In₃AsP₂ (#44), temperature: 300 by Boltzmann equation in PET-MAD, on a structure that the potential relaxed and DFT didn't -> share of the lattice thermal conductivity that is tunnelling between modes at 300 K by the Boltzmann equation in a learned potential 0.26 %, share of the heat-carrying phonons' scattering that is by four-phonon collisions at 300 K by the Boltzmann equation in a learned potential 25.8 %, free path beyond which half of the heat is carried at 300 K by the Boltzmann equation in a learned potential 888.9 nm, lattice thermal conductivity along a at 300 K by the Boltzmann equation in a learned potential 38.18 W/(m K), lattice thermal conductivity along b at 300 K by the Boltzmann equation in a learned potential 35.42 W/(m K), lattice thermal conductivity along c at 300 K by the Boltzmann equation in a learned potential 35.00 W/(m K)
zinc iron oxide ZnFe₂O₃ (#119), temperature: 300 by Boltzmann equation in PET-OMat, on a structure that the potential relaxed and DFT didn't -> share of the lattice thermal conductivity that is tunnelling between modes at 300 K by the Boltzmann equation in a learned potential 2.55 %, share of the heat-carrying phonons' scattering that is by four-phonon collisions at 300 K by the Boltzmann equation in a learned potential 9.0 %, free path beyond which half of the heat is carried at 300 K by the Boltzmann equation in a learned potential 30.2 nm, lattice thermal conductivity along a at 300 K by the Boltzmann equation in a learned potential 20.75 W/(m K), lattice thermal conductivity along b at 300 K by the Boltzmann equation in a learned potential 20.75 W/(m K), lattice thermal conductivity along c at 300 K by the Boltzmann equation in a learned potential 7.90 W/(m K)
barium cobalt oxide BaCoO₂ (#152), temperature: 300 by Boltzmann equation in PET-OMat, on a structure that the potential relaxed and DFT didn't -> share of the lattice thermal conductivity that is tunnelling between modes at 300 K by the Boltzmann equation in a learned potential 15.00 %, share of the heat-carrying phonons' scattering that is by four-phonon collisions at 300 K by the Boltzmann equation in a learned potential 13.0 %, free path beyond which half of the heat is carried at 300 K by the Boltzmann equation in a learned potential 28.4 nm, lattice thermal conductivity along a at 300 K by the Boltzmann equation in a learned potential 1.76 W/(m K), lattice thermal conductivity along b at 300 K by the Boltzmann equation in a learned potential 1.76 W/(m K), lattice thermal conductivity along c at 300 K by the Boltzmann equation in a learned potential 2.22 W/(m K)
lithium calcium oxide Li₂CaO₂ (#164), temperature: 300 by Boltzmann equation in PET-MAD, on a structure that the potential relaxed and DFT didn't -> share of the lattice thermal conductivity that is tunnelling between modes at 300 K by the Boltzmann equation in a learned potential 3.37 %, share of the heat-carrying phonons' scattering that is by four-phonon collisions at 300 K by the Boltzmann equation in a learned potential 6.7 %, free path beyond which half of the heat is carried at 300 K by the Boltzmann equation in a learned potential 26.3 nm, lattice thermal conductivity along a at 300 K by the Boltzmann equation in a learned potential 11.23 W/(m K), lattice thermal conductivity along b at 300 K by the Boltzmann equation in a learned potential 11.23 W/(m K), lattice thermal conductivity along c at 300 K by the Boltzmann equation in a learned potential 10.04 W/(m K)
Ba2CaBi2 (Pnma), temperature: 300 by Boltzmann equation in PET-MAD, on a structure that the potential relaxed and DFT didn't -> share of the lattice thermal conductivity that is tunnelling between modes at 300 K by the Boltzmann equation in a learned potential 22.00 %, share of the heat-carrying phonons' scattering that is by four-phonon collisions at 300 K by the Boltzmann equation in a learned potential 12.0 %, free path beyond which half of the heat is carried at 300 K by the Boltzmann equation in a learned potential 10.1 nm, lattice thermal conductivity along a at 300 K by the Boltzmann equation in a learned potential 0.38 W/(m K), lattice thermal conductivity along b at 300 K by the Boltzmann equation in a learned potential 0.62 W/(m K), lattice thermal conductivity along c at 300 K by the Boltzmann equation in a learned potential 0.47 W/(m K)
LiLaZnP2 (P3m1), temperature: 300 by Boltzmann equation in PET-MAD, on a structure that the potential relaxed and DFT didn't -> share of the lattice thermal conductivity that is tunnelling between modes at 300 K by the Boltzmann equation in a learned potential 1.88 %, share of the heat-carrying phonons' scattering that is by four-phonon collisions at 300 K by the Boltzmann equation in a learned potential 9.2 %, free path beyond which half of the heat is carried at 300 K by the Boltzmann equation in a learned potential 47.8 nm, lattice thermal conductivity along a at 300 K by the Boltzmann equation in a learned potential 4.36 W/(m K), lattice thermal conductivity along b at 300 K by the Boltzmann equation in a learned potential 4.36 W/(m K), lattice thermal conductivity along c at 300 K by the Boltzmann equation in a learned potential 4.61 W/(m K)
Cs2Zn3Te4 (Ibam), temperature: 300 by Boltzmann equation in PET-MAD, on a structure that the potential relaxed and DFT didn't -> share of the lattice thermal conductivity that is tunnelling between modes at 300 K by the Boltzmann equation in a learned potential 18.42 %, share of the heat-carrying phonons' scattering that is by four-phonon collisions at 300 K by the Boltzmann equation in a learned potential 15.3 %, free path beyond which half of the heat is carried at 300 K by the Boltzmann equation in a learned potential 10.1 nm, lattice thermal conductivity along a at 300 K by the Boltzmann equation in a learned potential 0.82 W/(m K), lattice thermal conductivity along b at 300 K by the Boltzmann equation in a learned potential 0.77 W/(m K), lattice thermal conductivity along c at 300 K by the Boltzmann equation in a learned potential 0.49 W/(m K)
ordered Cd₀.₅Zn₀.₅P₂ (#19), temperature: 300 by Boltzmann equation in PET-MAD, on a structure that the potential relaxed and DFT didn't -> share of the lattice thermal conductivity that is tunnelling between modes at 300 K by the Boltzmann equation in a learned potential 1.31 %, share of the heat-carrying phonons' scattering that is by four-phonon collisions at 300 K by the Boltzmann equation in a learned potential 6.9 %, free path beyond which half of the heat is carried at 300 K by the Boltzmann equation in a learned potential 215.0 nm, lattice thermal conductivity along a at 300 K by the Boltzmann equation in a learned potential 7.58 W/(m K), lattice thermal conductivity along b at 300 K by the Boltzmann equation in a learned potential 6.85 W/(m K), lattice thermal conductivity along c at 300 K by the Boltzmann equation in a learned potential 7.36 W/(m K)
Pb₃CdP₈N₁₆ (#6), temperature: 300 by Boltzmann equation in PET-MAD, on a structure that the potential relaxed and DFT didn't -> share of the lattice thermal conductivity that is tunnelling between modes at 300 K by the Boltzmann equation in a learned potential 5.91 %, share of the heat-carrying phonons' scattering that is by four-phonon collisions at 300 K by the Boltzmann equation in a learned potential 5.3 %, free path beyond which half of the heat is carried at 300 K by the Boltzmann equation in a learned potential 44.8 nm, lattice thermal conductivity along a at 300 K by the Boltzmann equation in a learned potential 11.51 W/(m K), lattice thermal conductivity along b at 300 K by the Boltzmann equation in a learned potential 8.20 W/(m K), lattice thermal conductivity along c at 300 K by the Boltzmann equation in a learned potential 6.41 W/(m K)
GePS (#62), temperature: 300 by Boltzmann equation in PET-MAD, on a structure that the potential relaxed and DFT didn't -> share of the lattice thermal conductivity that is tunnelling between modes at 300 K by the Boltzmann equation in a learned potential 0.98 %, share of the heat-carrying phonons' scattering that is by four-phonon collisions at 300 K by the Boltzmann equation in a learned potential 7.7 %, free path beyond which half of the heat is carried at 300 K by the Boltzmann equation in a learned potential 55.7 nm, lattice thermal conductivity along a at 300 K by the Boltzmann equation in a learned potential 2.88 W/(m K), lattice thermal conductivity along b at 300 K by the Boltzmann equation in a learned potential 26.09 W/(m K), lattice thermal conductivity along c at 300 K by the Boltzmann equation in a learned potential 6.28 W/(m K)
TlLaTe2 (R-3m), temperature: 300 by Boltzmann equation in PET-MAD, on a structure that the potential relaxed and DFT didn't -> share of the lattice thermal conductivity that is tunnelling between modes at 300 K by the Boltzmann equation in a learned potential 11.30 %, share of the heat-carrying phonons' scattering that is by four-phonon collisions at 300 K by the Boltzmann equation in a learned potential 23.6 %, free path beyond which half of the heat is carried at 300 K by the Boltzmann equation in a learned potential 5.3 nm, lattice thermal conductivity along a at 300 K by the Boltzmann equation in a learned potential 0.61 W/(m K), lattice thermal conductivity along b at 300 K by the Boltzmann equation in a learned potential 0.61 W/(m K), lattice thermal conductivity along c at 300 K by the Boltzmann equation in a learned potential 0.33 W/(m K)
Ca2PtO4 (Pbam), temperature: 300 by Boltzmann equation in PET-MAD, on a structure that the potential relaxed and DFT didn't -> share of the lattice thermal conductivity that is tunnelling between modes at 300 K by the Boltzmann equation in a learned potential 1.79 %, share of the heat-carrying phonons' scattering that is by four-phonon collisions at 300 K by the Boltzmann equation in a learned potential 6.7 %, free path beyond which half of the heat is carried at 300 K by the Boltzmann equation in a learned potential 43.6 nm, lattice thermal conductivity along a at 300 K by the Boltzmann equation in a learned potential 7.77 W/(m K), lattice thermal conductivity along b at 300 K by the Boltzmann equation in a learned potential 11.27 W/(m K), lattice thermal conductivity along c at 300 K by the Boltzmann equation in a learned potential 29.17 W/(m K)
K7NaSn2Ge6 (Pa-3), temperature: 300 by Boltzmann equation in PET-MAD, on a structure that the potential relaxed and DFT didn't -> share of the lattice thermal conductivity that is tunnelling between modes at 300 K by the Boltzmann equation in a learned potential 65.24 %, share of the heat-carrying phonons' scattering that is by four-phonon collisions at 300 K by the Boltzmann equation in a learned potential 9.6 %, free path beyond which half of the heat is carried at 300 K by the Boltzmann equation in a learned potential 4.7 nm, lattice thermal conductivity along a at 300 K by the Boltzmann equation in a learned potential 0.20 W/(m K), lattice thermal conductivity along b at 300 K by the Boltzmann equation in a learned potential 0.20 W/(m K), lattice thermal conductivity along c at 300 K by the Boltzmann equation in a learned potential 0.20 W/(m K)
ZnInAl₃As₄Se (#160), temperature: 300 by Boltzmann equation in PET-MAD, on a structure that the potential relaxed and DFT didn't -> share of the lattice thermal conductivity that is tunnelling between modes at 300 K by the Boltzmann equation in a learned potential 0.73 %, share of the heat-carrying phonons' scattering that is by four-phonon collisions at 300 K by the Boltzmann equation in a learned potential 13.3 %, free path beyond which half of the heat is carried at 300 K by the Boltzmann equation in a learned potential 103.0 nm, lattice thermal conductivity along a at 300 K by the Boltzmann equation in a learned potential 19.53 W/(m K), lattice thermal conductivity along b at 300 K by the Boltzmann equation in a learned potential 19.53 W/(m K), lattice thermal conductivity along c at 300 K by the Boltzmann equation in a learned potential 8.28 W/(m K)
beryllium chloride BeCl₂ (#137), temperature: 300 by Boltzmann equation in PET-MAD, on a structure that the potential relaxed and DFT didn't -> share of the lattice thermal conductivity that is tunnelling between modes at 300 K by the Boltzmann equation in a learned potential 3.00 %, share of the heat-carrying phonons' scattering that is by four-phonon collisions at 300 K by the Boltzmann equation in a learned potential 7.0 %, free path beyond which half of the heat is carried at 300 K by the Boltzmann equation in a learned potential 25.8 nm, lattice thermal conductivity along a at 300 K by the Boltzmann equation in a learned potential 28.42 W/(m K), lattice thermal conductivity along b at 300 K by the Boltzmann equation in a learned potential 28.42 W/(m K), lattice thermal conductivity along c at 300 K by the Boltzmann equation in a learned potential 0.51 W/(m K)
lanthanum lutetium oxide LaLuO₃ (#148), temperature: 300 by Boltzmann equation in PET-MAD, on a structure that the potential relaxed and DFT didn't -> share of the lattice thermal conductivity that is tunnelling between modes at 300 K by the Boltzmann equation in a learned potential 6.00 %, share of the heat-carrying phonons' scattering that is by four-phonon collisions at 300 K by the Boltzmann equation in a learned potential 3.0 %, free path beyond which half of the heat is carried at 300 K by the Boltzmann equation in a learned potential 55.9 nm, lattice thermal conductivity along a at 300 K by the Boltzmann equation in a learned potential 6.41 W/(m K), lattice thermal conductivity along b at 300 K by the Boltzmann equation in a learned potential 6.41 W/(m K), lattice thermal conductivity along c at 300 K by the Boltzmann equation in a learned potential 5.31 W/(m K)
mercury gallium oxide HgGa₂O₄ (#227), temperature: 300 by Boltzmann equation in PET-MAD, on a structure that the potential relaxed and DFT didn't -> share of the lattice thermal conductivity that is tunnelling between modes at 300 K by the Boltzmann equation in a learned potential 16.00 %, share of the heat-carrying phonons' scattering that is by four-phonon collisions at 300 K by the Boltzmann equation in a learned potential 8.0 %, free path beyond which half of the heat is carried at 300 K by the Boltzmann equation in a learned potential 3.9 nm, lattice thermal conductivity along a at 300 K by the Boltzmann equation in a learned potential 2.87 W/(m K), lattice thermal conductivity along b at 300 K by the Boltzmann equation in a learned potential 2.87 W/(m K), lattice thermal conductivity along c at 300 K by the Boltzmann equation in a learned potential 2.87 W/(m K)
CaTaNbO4 (Pma2), temperature: 300 by Boltzmann equation in PET-MAD, on a structure that the potential relaxed and DFT didn't -> share of the lattice thermal conductivity that is tunnelling between modes at 300 K by the Boltzmann equation in a learned potential 1.42 %, share of the heat-carrying phonons' scattering that is by four-phonon collisions at 300 K by the Boltzmann equation in a learned potential 3.3 %, free path beyond which half of the heat is carried at 300 K by the Boltzmann equation in a learned potential 85.9 nm, lattice thermal conductivity along a at 300 K by the Boltzmann equation in a learned potential 27.82 W/(m K), lattice thermal conductivity along b at 300 K by the Boltzmann equation in a learned potential 8.41 W/(m K), lattice thermal conductivity along c at 300 K by the Boltzmann equation in a learned potential 29.63 W/(m K)
copper palladium oxide CuPdO₂ (#47), temperature: 300 by Boltzmann equation in PET-OMat, on a structure that the potential relaxed and DFT didn't -> share of the lattice thermal conductivity that is tunnelling between modes at 300 K by the Boltzmann equation in a learned potential 0.31 %, share of the heat-carrying phonons' scattering that is by four-phonon collisions at 300 K by the Boltzmann equation in a learned potential 8.6 %, free path beyond which half of the heat is carried at 300 K by the Boltzmann equation in a learned potential 71.1 nm, lattice thermal conductivity along a at 300 K by the Boltzmann equation in a learned potential 28.69 W/(m K), lattice thermal conductivity along b at 300 K by the Boltzmann equation in a learned potential 48.00 W/(m K), lattice thermal conductivity along c at 300 K by the Boltzmann equation in a learned potential 30.31 W/(m K)
titanium tin oxide TiSn₃O₈ (#71), temperature: 300 by Boltzmann equation in PET-MAD, on a structure that the potential relaxed and DFT didn't -> share of the lattice thermal conductivity that is tunnelling between modes at 300 K by the Boltzmann equation in a learned potential 2.00 %, share of the heat-carrying phonons' scattering that is by four-phonon collisions at 300 K by the Boltzmann equation in a learned potential 4.0 %, free path beyond which half of the heat is carried at 300 K by the Boltzmann equation in a learned potential 51.4 nm, lattice thermal conductivity along a at 300 K by the Boltzmann equation in a learned potential 16.15 W/(m K), lattice thermal conductivity along b at 300 K by the Boltzmann equation in a learned potential 19.92 W/(m K), lattice thermal conductivity along c at 300 K by the Boltzmann equation in a learned potential 27.45 W/(m K)
osmium beryllium silicide OsBe₄Si (#216), temperature: 300 by Boltzmann equation in PET-MAD, on a structure that the potential relaxed and DFT didn't -> share of the lattice thermal conductivity that is tunnelling between modes at 300 K by the Boltzmann equation in a learned potential 2.25 %, share of the heat-carrying phonons' scattering that is by four-phonon collisions at 300 K by the Boltzmann equation in a learned potential 4.1 %, free path beyond which half of the heat is carried at 300 K by the Boltzmann equation in a learned potential 32.5 nm, lattice thermal conductivity along a at 300 K by the Boltzmann equation in a learned potential 17.27 W/(m K), lattice thermal conductivity along b at 300 K by the Boltzmann equation in a learned potential 17.27 W/(m K), lattice thermal conductivity along c at 300 K by the Boltzmann equation in a learned potential 17.27 W/(m K)
Tl2Pb2O3 (P21/c), temperature: 300 by Boltzmann equation in PET-MAD, on a structure that the potential relaxed and DFT didn't -> share of the lattice thermal conductivity that is tunnelling between modes at 300 K by the Boltzmann equation in a learned potential 35.85 %, share of the heat-carrying phonons' scattering that is by four-phonon collisions at 300 K by the Boltzmann equation in a learned potential 10.5 %, free path beyond which half of the heat is carried at 300 K by the Boltzmann equation in a learned potential 10.4 nm, lattice thermal conductivity along a at 300 K by the Boltzmann equation in a learned potential 0.54 W/(m K), lattice thermal conductivity along b at 300 K by the Boltzmann equation in a learned potential 0.68 W/(m K), lattice thermal conductivity along c at 300 K by the Boltzmann equation in a learned potential 0.83 W/(m K)
zirconium iridium antimonide ZrIrSb (#216), temperature: 300 by Boltzmann equation in PET-OMAD, on a structure that the potential relaxed and DFT didn't -> share of the lattice thermal conductivity that is tunnelling between modes at 300 K by the Boltzmann equation in a learned potential 0.41 %, share of the heat-carrying phonons' scattering that is by four-phonon collisions at 300 K by the Boltzmann equation in a learned potential 6.2 %, free path beyond which half of the heat is carried at 300 K by the Boltzmann equation in a learned potential 46.7 nm, lattice thermal conductivity along a at 300 K by the Boltzmann equation in a learned potential 14.73 W/(m K), lattice thermal conductivity along b at 300 K by the Boltzmann equation in a learned potential 14.73 W/(m K), lattice thermal conductivity along c at 300 K by the Boltzmann equation in a learned potential 14.73 W/(m K); vs measured: thermal conductivity = 9.5 W/(m K) (polycrystal, 97% dense, 300 K, laser flash)
lithium strontium arsenide LiSrAs (#187), temperature: 300, grain: 50 by Boltzmann equation in PET-MAD, on a structure that the potential relaxed and DFT didn't -> share of the lattice thermal conductivity that is tunnelling between modes at 300 K by the Boltzmann equation in a learned potential 1.08 %, share of the heat-carrying phonons' scattering that is by four-phonon collisions at 300 K by the Boltzmann equation in a learned potential 27.8 %, free path beyond which half of the heat is carried at 300 K by the Boltzmann equation in a learned potential 15.9 nm, lattice thermal conductivity along a at 300 K by the Boltzmann equation in a learned potential 4.12 W/(m K), lattice thermal conductivity along b at 300 K by the Boltzmann equation in a learned potential 4.12 W/(m K), lattice thermal conductivity along c at 300 K by the Boltzmann equation in a learned potential 4.70 W/(m K)